First-principles data

SrRh2 (P63/mmc); DFT-r2SCAN; volume per atom: 18.9 Å³/atom
Na2SnS3 (C2/m); DFT-r2SCAN; volume per atom: 21.2 Å³/atom
La3Sn (Pm-3m, No. 221); DFT-PBE; volume per atom: 32.1 Å³/atom [measured: volume 33.65 Å³/atom (diffraction)]
Cu6ZnSn (P-6m2); DFT-r2SCAN; volume per atom: 13.0 Å³/atom
F3Mg3N (Pm-3m, No. 221); DFT-r2SCAN; volume per atom: 10.7 Å³/atom [measured: volume 10.71 Å³/atom (diffraction)]
MoP2Ru2Ti (P2_1/m, No. 11); DFT-PBEsol; volume per atom: 13.4 Å³/atom
calcite-type gallium borate (R-3c, No. 167); DFT-r2SCAN; volume per atom: 8.6 Å³/atom [measured: volume 8.53 Å³/atom (100 K, diffraction)]
SnSr2 (P4_2/mnm, No. 136); DFT-r2SCAN; volume per atom: 49.8 Å³/atom [measured: SnSr2 (Pnma): volume 37.94 Å³/atom (diffraction)]